DFT results

baddeleyite (zirconia); HSE06@PBE; calculated lowest direct band-gap energy E_dir: 5.636 eV; vs measured: smallest direct gap 5.3 eV (monoclinic, electron energy loss spectroscopy)
GaSBr, two-dimensional (2D) nanosheet; vdW-DF-cx; VBM depth below vacuum: 6.2 eV
trigonal GaBNP (P3m1), at 5 GPa; PET-OMAD-S+D3(BJ) (machine-learned potential); incompressibility: 190 GPa
wurtzite boron phosphide (P6_3mc); GW (G₀W₀@PBE); calculated energy band gap: 1.7 eV; vs measured: BP (F-43m): band gap 2.0 eV (300 K)
monoclinic WHfLi2O6 (C2), +0.8% uniaxial strain along [001]; DFT-PBE; maximum first-shell bond length around oxygen: 2.157 angstrom; mean transverse normal strain: 0.029 %
RhCu (Pm-3m), at 12 GPa; DFT-PBE; mean atomic volume: 12 Å3/atom
SnGe3Te4 (C2/m); PET-MAD-S 1.6 (machine-learned potential); incompressibility: 42 GPa; vs measured: SnGe3Te4 (alloy, R3m): bulk modulus 34 GPa (resonant ultrasound spectroscopy at room temperature)
Mn2Ni4ZnGe (C2/m), -2.4% uniaxial strain along [001]; DFT (LDA); N(E) within ~0.2 eV of EF: 0.432 states/eV per atom; spin polarization near the Fermi level: 8.13 %; largest local magnetic moment (spin contribution): 3.418 μB
trigonal Hg6SSe4Te (P3m1); Stillinger-Weber (force field); C44: 16.66 GPa; Voigt-Reuss-Hill Poisson ratio ν_VRH: 0.345; isotropic aggregate VP: 3.024 km s⁻¹; transverse wave speed cT in a polycrystalline solid: 1.472 km s⁻¹; Debye temperature from elastic constants: 161.3 K
monoclinic NiIrGeSi (Pm), -0.75% biaxial strain in the (001) plane; rev-vdW-DF2; calculated energy band gap: 0.0 eV
hexagonal Al4N3P (P-6m2); GW (G₀W₀@PBE); calculated energy band gap: 0.8 eV
TiCr3N4 (Pm-3m); DFT-PBE; spin polarization near the Fermi level: 38.55 %; largest local magnetic moment (spin contribution): 2.431 μB